Simulation summary

[r²SCAN] SnBi2Te4 (I-4m2) (remark: doubtful: it includes the strain energy of another functional's geometry): E_f = -0.16 eV atom⁻¹ [experiment: SnBi2Te4 (R-3m): formation enthalpy -170.5 kJ/mol (298 K, EMF)]
[MACE-MPA-0 (machine-learned potential)] Ti4GeC3 (P-43m): E_f = 0.06 eV atom⁻¹
[SCAN] C1 Hf5 N4 (R-3m, No. 166) (remark: doubtful: it includes the strain energy of another functional's geometry): E_f = -1.82 eV atom⁻¹
[SCAN] ordered InP0.25Sb0.75 (P3m1, No. 156) (remark: doubtful: it includes the strain energy of another functional's geometry): E_f = -0.17 eV atom⁻¹
[r2SCAN+rVV10] Lu2 O7 Sn2 (Fd-3m, No. 227): E_f = -2.87 eV atom⁻¹
[SCAN] Fe1 O6 Ru1 Sc2 (C2/m, No. 12) (remark: doubtful: it includes the strain energy of another functional's geometry): E_f = -2.09 eV atom⁻¹
[GGA-PBEsol] Fe1 Mn1 O6 Sr2 (Fm-3m, No. 225): E_f = -2.22 eV atom⁻¹
[GGA-PBEsol] Li2Br3 (R-3c): E_f = -1.21 eV atom⁻¹
[GGA-PBE] Mg1 S2 Sn1 (P4/mmm, No. 123) (remark: doubtful: it includes the strain energy of another functional's geometry): E_f = -0.81 eV atom⁻¹
[GGA-PBEsol] Al3 Ni1 Pd1 Y1 (P6_3/mmc, No. 194): E_f = -0.75 eV atom⁻¹
[LDA] ordered Ta0.5Nb0.5Cl4 (P422, No. 89) (remark: doubtful: it includes the strain energy of another functional's geometry): E_f = -1.49 eV atom⁻¹
[revPBE] Ag1 Au1 O4 Y2 (P-6m2, No. 187) (remark: doubtful: it includes the strain energy of another functional's geometry): E_f = -2.18 eV atom⁻¹
[r²SCAN] Bi2InN3 (P-3m1): E_f = 0.63 eV atom⁻¹
[GGA-PBEsol] δ-TaN (remark: doubtful): E_f = -1.05 eV atom⁻¹ [experiment: TaN (phase not stated): formation enthalpy -58.2 kcal/mol, or -1.26 eV/atom (298 K)]
[r²SCAN] Ba1 O6 Ru1 Sr1 Ti1 (P4/nmm, No. 129) (remark: doubtful: it includes the strain energy of another functional's geometry): E_f = -2.73 eV atom⁻¹
[GGA-PBE] 3R-MoSSe (R3m, No. 160) (remark: doubtful: it includes the strain energy of another functional's geometry): E_f = -0.76 eV atom⁻¹
[GGA-PBEsol] O4 Sc1 Ta1 (I-4m2, No. 119): E_f = -3.27 eV atom⁻¹
[SevenNet-0 (machine-learned potential)] ordered SnHf0.5Zr0.5O3 (R3m, No. 160): E_f = -2.52 eV atom⁻¹
[PBE+D3(BJ)] Cd1 P1 Te3 (C2/m, No. 12): E_f = -0.03 eV atom⁻¹
[PET-OMAD-S+D3(BJ) (machine-learned potential)] Al4 Ga1 In1 N6 (Cm, No. 8): E_f = -1.12 eV atom⁻¹
[r²SCAN] Cd1 Se1 Te2 Zn2 (Cm, No. 8): E_f = -0.63 eV atom⁻¹
[LDA] ordered Si0.5Ge0.5 (P6_3/mmc, No. 194): E_f = 0.29 eV atom⁻¹
[GGA-PBEsol] delta-TiH2 (Fm-3m, No. 225): E_f = -0.59 eV atom⁻¹ [experiment: formation enthalpy -144.4 kJ/mol (powder, experimental value quoted from a compilation)]
[GGA-PBE] GaIn3N4 (P-43m): E_f = 0.02 eV atom⁻¹
[MACE-MPA-0 (machine-learned potential)] ordered Pd2Ge0.5Si0.5 (C2/m, No. 12) (remark: doubtful): E_f = -0.55 eV atom⁻¹
[PBE+D3(BJ)] Nb1 S4 Se4 V1 W2 (P-6m2, No. 187): E_f = -0.81 eV atom⁻¹
[GGA-PBEsol] C1 Cr1 In1 Sc1 (P-6m2, No. 187): E_f = -0.31 eV atom⁻¹
[GGA-PBE] La1 Si8 Sr3 (R32, No. 155): E_f = -0.38 eV atom⁻¹
[PET-OMat-S (machine-learned potential)] ordered Zr0.5Ti0.5Si0.5Ge0.5 (Pmmm, No. 47): E_f = -0.52 eV atom⁻¹
[rev-vdW-DF2] TaMoSSe3 (P3m1): E_f = -0.80 eV atom⁻¹
[PET-OMat-S (machine-learned potential)] Ti4Si3Ge (Pmmm): E_f = -0.51 eV atom⁻¹
[LDA] ordered Al0.5Ga0.5As (Cc, No. 9) (remark: doubtful: it includes the strain energy of another functional's geometry): E_f = -0.40 eV atom⁻¹